First-principles data

hexagonal BiSbTe<sub>4</sub> in P-6m2
functional: DFT (PBEsol)
average volume per atom: 31.1 Å^3/atom

trigonal Te in P3121, -1.6% biaxial strain in the (0001) plane
functional: PBE+D3
average volume per atom: 33.0 Å^3/atom
measured: unstrained Te (P3221): volume = 33.77 Å³/atom (diffraction)

trigonal BiGa<sub>2</sub>N<sub>3</sub> in P3m1
functional: DFT (r2SCAN)
average volume per atom: 14.1 Å^3/atom

rhombohedral Cs<sub>2</sub>Ni<sub>3</sub>ZrF<sub>12</sub> in R-3m
functional: PBE+U
average volume per atom: 17.1 Å^3/atom

rhombohedral HgZnSTe in R3m, pressurized to 8 GPa
functional: revPBE+D3(BJ)
average volume per atom: 23.7 Å^3/atom

Al2B2N3Sb in P3m1, at 15 GPa
functional: PET-OMAD-S (machine-learned potential)
average volume per atom: 10.3 Å^3/atom

trigonal Tl<sub>2</sub>Ga<sub>2</sub>Se<sub>3</sub>Te in P3m1, uniaxial strain ε = -2.4% along [11-20]
functional: PET-MAD-S 1.6+D3(BJ) (machine-learned potential)
average volume per atom: 28.2 Å^3/atom

monoclinic CdMnSe<sub>2</sub> in Cm
functional: DFT (PBEsol)
average volume per atom: 25.8 Å^3/atom

rhombohedral Sn<sub>2</sub>Si<sub>3</sub>CGe<sub>4</sub> in R3m
functional: PET-OMAD-S (machine-learned potential)
average volume per atom: 21.5 Å^3/atom

cubic BaTiO3 in Pm-3m
functional: DFT (PBEsol)
average volume per atom: 12.6 Å^3/atom
measured: volume = 13.14 Å³/atom (298 K, diffraction)

Cd2SSe in Cm
functional: PET-OMAD-S (machine-learned potential)
average volume per atom: 26.4 Å^3/atom

monoclinic CaCo<sub>2</sub>O<sub>4</sub> in C2/c
functional: DFT (PBE)
remark: not the ground state
average volume per atom: 11.1 Å^3/atom

Sn5Ge6Si3 in R3m
functional: GFN1-xTB (tight binding)
average volume per atom: 26.7 Å^3/atom

monoclinic AgIn<sub>4</sub>AuSn<sub>4</sub> in C2
functional: PET-OMat-S (machine-learned potential)
average volume per atom: 26.1 Å^3/atom

baddeleyite (ZrO<sub>2</sub>)
functional: DFT-LDA
average volume per atom: 11.4 Å^3/atom
measured: volume = 11.70 Å³/atom (diffraction)

SbInSeTe2 in R3m
functional: PBE+D3(BJ)
average volume per atom: 29.0 Å^3/atom

tetragonal Sr<sub>2</sub>HfSnO<sub>6</sub> in P4/mmm
functional: MACE-MPA-0 (machine-learned potential)
average volume per atom: 14.0 Å^3/atom

monoclinic Ge<sub>3</sub>Si<sub>5</sub> in Cm, pressurized to 6 GPa
functional: Tersoff (force field)
average volume per atom: 19.7 Å^3/atom

FeNiGe2O6 in R-3
functional: MACE-MPA-0 (machine-learned potential)
remark: not the ground state
average volume per atom: 11.4 Å^3/atom

rhombohedral Sc<sub>4</sub>Al<sub>3</sub>N<sub>7</sub> in R-3m
functional: DFT (PBEsol)
average volume per atom: 10.0 Å^3/atom

trigonal Sc<sub>3</sub>GaAl<sub>2</sub>N<sub>6</sub> in P3m1
functional: DFT (PBEsol)
average volume per atom: 12.4 Å^3/atom

orthorhombic Zn<sub>2</sub>SiO<sub>4</sub> in Pbam
functional: rigid-ion Morse (force field)
average volume per atom: 9.2 Å^3/atom
measured: Zn2SiO4 (R-3): volume = 12.52 Å³/atom (diffraction)

hexagonal MnHfSi in P6<sub>3</sub>/mmc
functional: MACE-MPA-0 (machine-learned potential)
average volume per atom: 15.4 Å^3/atom

alpha-ZnSO<sub>4</sub>
functional: BLYP
average volume per atom: 12.1 Å^3/atom
measured: volume = 11.48 Å³/atom (diffraction)